Simulation summary

In experiments on GeSe (Pnma), the band gap is 1.0 eV (single crystal, optical absorption). r2SCAN+rVV10 predicts that GeSe (space group R-3m) (remark: doubtful: so small a gap may close between the k-points) has a computed band-gap energy of 0.0 eV.